According to HSE03, rhombohedral AgAlSe2 in R-3m has a computed band gap of 1.63 eV. Experimentally, AgAlSe2 (I-42d) has a band gap of 2.55 eV. At the RS-DDH level, tetragonal Mg5ZnO6 in P4/mmm (biaxial ε∥ = +1%, (001) plane) shows a computed band gap of 5.73 eV. At the HISS level, tetragonal zircon BiVO4 in I41/amd (+1.6% biaxial strain in the (001) plane) shows a computed band gap of 4.41 eV. At the DD-r²SCANH level, tetragonal Cs2CaI4 in I4/mmm (biaxial ε∥ = +0.8%, (001) plane) shows a computed band gap of 6.27 eV. At the HSE03 level, trigonal Te in P3121 (under +1.5% shear between [0001] and [1-100]) shows a computed band gap of 0.70 eV. As measured, unstrained Te (P3121) has a band gap of 0.33 eV (0 K). According to TASK, trigonal Pd2In3 in P-3m1 ([11-20] axis strained by +2%, remaining dimensions unchanged) has a computed band gap of 0.00 eV. According to r²SCAN, orthorhombic CdAlNO in Pmc21 has a computed band gap of 1.16 eV. According to HSE, rhombohedral Ba2SrW2O9 in R-3m has a computed band gap of 4.12 eV.